HfTaN in P4/nmm by DFT-r2SCAN => magnetic moment 0.00 Bohr magnetons per atom
Ga$_2$AlN$_3$ in Cmc2$_1$ by r²SCANh => calculated E$_g$ 3.98 eV [experiment: Ga2AlN3 (alloy, P63mc): band gap = 4.09 eV (film, photoluminescence peak)]
CaMg$_2$Bi$_2$ in P$\bar{3}$m1 by DFT-r2SCAN => r2SCAN phonon thermal conductivity in the a direction at 300 K from Boltzmann transport theory 4.67 W/mK, κ$_{ph}$(300 K) parallel to b from the Peierls–Boltzmann equation at the r²SCAN level 4.67 W/mK, c-axis lattice thermal conductivity at 300 K from the Boltzmann transport equation with r2SCAN 4.90 W/mK, phonon MFP at 50% of cumulative κ$_L$ at 300 K from the Boltzmann transport equation with r2SCAN 65.9 nm, isotopically pure average lattice thermal conductivity at 300 K (r2SCAN, BTE) 4.78 W/mK, relative weight of four-phonon processes in the scattering of heat-conducting phonons at 300 K (r2SCAN Boltzmann transport) 11.7 % [experiment: thermal conductivity = 2.91 W/(m K) (polycrystal, 295 K, less the electrons' part, measured total less Wiedemann-Franz electronic part)]
Fe$_2$NiB in I$\bar{4}$ by r²SCAN+DMFT at 600 K with a fixed double counting => T$_{vis}$ of a 10 nm metal film from DMFT 21 %, paramagnetic gap from the DMFT optics calculation 0.0 eV, ratio of DMFT to DFT optical spectral weight up to 0.5 eV 95 %, α$_{DMFT}$(λ = 5000 nm) 29.1 per μm, DMFT reflectance at 5000 nm 84 %, share of incident solar energy absorbed by a flat surface in DMFT 35.4 %
TlNbO4 in P2/c by DFT-r2SCAN => heat of formation -2.04 eV atom⁻¹
ScHfSb in I4/mmm by DFT-r2SCAN => shear modulus 45 GPa, Young's modulus 117 GPa
LiHf$_3$Te$_6$ in P$\bar{3}$m1 by optB86b-vdW => magnetic moment 0.00 Bohr magnetons per atom
Mg$_3$Ge$_9$B$_{36}$C in R3m by HSEsol => cell volume per atom 10.0 Å^3/atom
Ag$_2$BeSiS$_4$ in I$\bar{4}$ by r²SCANh => static dielectric constant ε$_0$ 8.1
Rh3Cu2Sb in P-62m by DFT-r2SCAN => heat of formation -0.11 eV atom⁻¹
SrPtIn in Pnma by r²SCAN, from the Fermi surface => ⟨ħω_p⟩ 3.89 eV
Co$_3$GaGe$_2$ in P6/mmm by DFT-r2SCAN => cell volume per atom 13.7 Å^3/atom
CdAlSbTe in R3m, temperature: 300, carriers: holes, doping: 19 by DFT-r2SCAN => effective POP energy 23 meV, longitudinal elastic constant c$_l$ (input to AMSET) 77 GPa
Ho$_2$MgGeO$_6$ in P2$_1$/c by DFT-r2SCAN => cell volume per atom 10.8 Å^3/atom
(01$\bar{1}$5)-oriented Ti$_3$Co$_4$Zn surface in R$\bar{3}$m by DFT-r2SCAN => WF 3.79 eV
Cd$_5$TeS$_4$ in I$\bar{4}$ by r²SCAN+rVV10 => heat of formation -0.72 eV atom⁻¹